DFT results

CuS (#216) | DFT-PBE | incompressibility: 83 GPa
zinc-blende GaAs | GFN1-xTB (tight binding) | incompressibility: 56 GPa [experimental value: bulk modulus 75 GPa (cubic)]
Al$_4$As$_3$P (#215) | DFT-PBE | incompressibility: 71 GPa
CrKRb$_2$F$_6$ (#225) | DFT-PBE | incompressibility: 36 GPa
β-CoAl | DFT-r2SCAN | incompressibility: 200 GPa [experimental value: bulk modulus 162 GPa]
HgMnSSe (R3m) | PET-OMat-S (machine-learned potential) | incompressibility: 17 GPa
Lu$_4$P$_2$O$_3$ (#187) | SevenNet-0+D3(BJ) (machine-learned potential) | incompressibility: 108 GPa
Zn$_4$Cd$_4$S$_7$Se (#156) | Stillinger-Weber (force field) | incompressibility: 75 GPa
ZrSnS4 (P-3m1) | PBE+D3(BJ) | incompressibility: 38 GPa
rhombohedral perovskite NbKO$_3$ | MACE-MPA-0 (machine-learned potential) | incompressibility: 95 GPa [experimental value: NbKO3 (orthorhombic, Amm2): bulk modulus 143 GPa (300 K, isothermal, Murnaghan fit up to 12 GPa, X-ray diffraction under pressure)]
MoW$_2$S$_9$ (#65) | PET-MAD-S 1.6 (machine-learned potential) | incompressibility: 79 GPa
TeMoO6 (P4mm) | DFT-PBE | incompressibility: 159 GPa
Mn6FeCu (Pm-3) | DFT-PBE (remark: doubtful) | incompressibility: 264 GPa
fcc Pd | DFT (LDA) | incompressibility: 232 GPa [experimental value: bulk modulus 193.06 GPa (cubic, 298 K)]
Al$_3$NP$_2$ (#156), lattice fixed to that of Ga$_3$NP$_2$ | DFT-PBEsol | incompressibility: 97 GPa
Al$_3$Ir (#221) | DFT-PBEsol | incompressibility: 166 GPa
MgGeN$_2$ (#156) | DFT-PBE | incompressibility: 127 GPa
Al$_2$LuScO$_6$ (#164) | SevenNet-l3i5 (machine-learned potential) | incompressibility: 187 GPa
BiNiO3 (R3c) | SevenNet-l3i5 (machine-learned potential) (remark: doubtful: it relaxed to a cell whose proportions differ from the given one's by over 8%) | incompressibility: 110 GPa
ZrNi3GeSi3 (Pm) | MACE-MPA-0 (machine-learned potential) | incompressibility: 139 GPa
CrAgRb$_2$F$_6$ (#225) | DFT-PBE | incompressibility: 46 GPa
InSb-I | DFT-r2SCAN | incompressibility: 43 GPa [experimental value: bulk modulus 47.4 GPa (zincblende)]
NbTaNa$_2$O$_6$ (#123) | DFT-PBEsol | incompressibility: 201 GPa
Ta$_3$Al$_2$C$_5$ (#12) | PET-MAD-S 1.6 (machine-learned potential) | incompressibility: 277 GPa